Computed values

Calculations on ZrTa2 (I4/mmm) (+3% uniaxial strain along [001], other dimensions held) with EAM (force field) yield a total energy per atom referenced to zero strain of 11.57 meV/atom and a uniaxial stress σ (positive in tension) of 6.194 GPa. Calculations on rhombohedral ordered Ga<sub>1.5</sub>Al<sub>0.5</sub>O<sub>3</sub> (R3) (uniaxial strain ∥ [11-20]: +3.6%, transverse dimensions constant) with SevenNet-l3i5 (machine-learned potential) yield a total energy per atom referenced to zero strain of 13.64 meV/atom and a uniaxial stress σ (positive in tension) of 12.01 GPa. Calculations on rhombohedral molybdenum(IV) sulfide (MoS<sub>2</sub>) (R-3m) with r2SCAN+rVV10 yield a near-Fermi-level density of states (DOS, window half-width ≈ 0.2 eV) of 0.384 states/eV per atom and an energy per atom referenced to the R3m structure of 288.7 meV/atom. Calculations on orthorhombic Sr<sub>2</sub>HfTiO<sub>6</sub> (Amm2) (-1.5% uniaxial deformation along [010]) with GGA-PBEsol yield a total energy per atom referenced to zero strain of 2.281 meV/atom and a uniaxial stress σ (positive in tension) of -3.603 GPa. Calculations on ScInAl2O6 (P-3m1) (at 3 GPa) with GW (G0W0@PBE) yield a calculated lowest direct bandgap of 5.078 eV. Measurements on Sn (I41/amd) find a volume of 27.05 Å³/atom (diffraction). With GGA-PBEsol, we obtain for cubic tin (Sn) (Pm-3m) a mean atomic volume of 28 Å3/atom. Calculations on orthorhombic GeSSe (Imma) with RPBE yield a near-Fermi-level density of states (DOS, window half-width ≈ 0.4 eV) of 0.221 states/eV per atom. With GGA-PBE, we obtain for AgIn (P-6m2) (+2% biaxial strain in the (11-20) plane, other dimensions held) a near-Fermi-level density of states (DOS, window half-width ≈ 0.2 eV) of 0.322 states/eV per atom, a Fermi velocity averaged over the Fermi surface of 11.18 10⁵ m/s and a mean biaxial stress (tension positive) of 2.187 GPa. Calculations on Cd2SSe (P3m1) with GGA-PBE yield an electron effective mass m* of 0.08 mₑ. With HSE, we obtain for trigonal YbMg<sub>2</sub>Sb<sub>2</sub> (P-3m1) (+0.75% (0001) biaxial strain) (remark: 4f levels left out) a calculated VBM–CBM gap of 1.1 eV. Calculations on trigonal Ir<sub>2</sub>NiCu<sub>3</sub> (P-3m1) with GGA-PBEsol yield a near-Fermi-level density of states (DOS, window half-width ≈ 0.2 eV) of 1.041 states/eV per atom, a spin polarization near the Fermi level of -18.51 % and a maximum spin magnetic moment on a single atom of 0.596 μB. With GGA-PBEsol, we obtain for cooperite (platinum monosulfide) (-1.5% (100) biaxial strain) a total energy per atom referenced to zero strain of 8.310 meV/atom and a mean biaxial stress (tension positive) of -4.894 GPa. Experimentally, SrTiO3 (Pm-3m) has a formation enthalpy of -398.9 kcal/mol. Calculations on SrTiO3 (P3m1) with MACE-MPA-0 (machine-learned potential) yield a formation enthalpy of -2.9 eV atom⁻¹. With DFT-LDA, we obtain for tetragonal scandium thiophosphate (ScPS<sub>4</sub>) (I-4) a hole effective mass m<sub>h</sub>* harmonically averaged over directions of 0.805 mₑ. Calculations on monoclinic LiBi<sub>8</sub>InTe<sub>14</sub> (P2/m) (-4.5% uniaxial deformation along [010]) with PBE+D3(BJ) yield a distance from Bi to its farthest first-shell neighbor of 3.289 Å and a strain averaged over the two transverse directions of 1.433 %. Calculations on trigonal ordered TiS<sub>0.75</sub>Se<sub>1.25</sub> (P3m1) with rev-vdW-DF2 yield a mean atomic volume of 20 Å3/atom. Calculations on trigonal ordered ZnS<sub>0.5</sub>Se<sub>0.5</sub> (P3m1) with GGA-PBEsol yield a formation enthalpy of -0.7 eV atom⁻¹. With PET-OMat-S (machine-learned potential), we obtain for monoclinic ordered Sn<sub>0.5</sub>Ge<sub>0.5</sub>Se<sub>2</sub> (P2<sub>1</sub>/c) (+1.6% uniaxial deformation along [010]) a mean atomic volume of 28 Å3/atom. Calculations on monoclinic Ti<sub>2</sub>V<sub>2</sub>CN (C2/m) (+1% (001) biaxial strain) with PET-OMAD-S (machine-learned potential) yield a mean atomic volume of 12 Å3/atom. Calculations on CdHgTe2 (P3m1) (at 4 GPa) with GGA-PBEsol yield a mean atomic volume of 32 Å3/atom. With PET-MAD-S 1.6 (machine-learned potential), we obtain for orthorhombic ordered Ge<sub>0.25</sub>Si<sub>0.75</sub> (Fmm2) (-2% (100) biaxial strain) a mean atomic volume of 21 Å3/atom. With GGA-PBEsol, we obtain for orthorhombic Li<sub>4</sub>SnSiP<sub>4</sub> (Amm2) (3 GPa) a lattice constant a of 9.981 Å, a b lattice parameter of 3.154 Å, a cell parameter along the c axis of 10.71 Å, a density ρ of 2.939 g/cm3, a mean distance to the closest neighbouring atom of 2.368 Å and a shortest Li–neighbor distance in the first coordination shell of 2.341 Å. With rVV10, we obtain for tetragonal Hf<sub>2</sub>Cd (I4/mmm) a mean atomic volume of 22 Å3/atom. With GGA-PBE, we obtain for La2YAl3O9 (Cmmm) a distance from La to its farthest first-shell neighbor of 2.757 Å.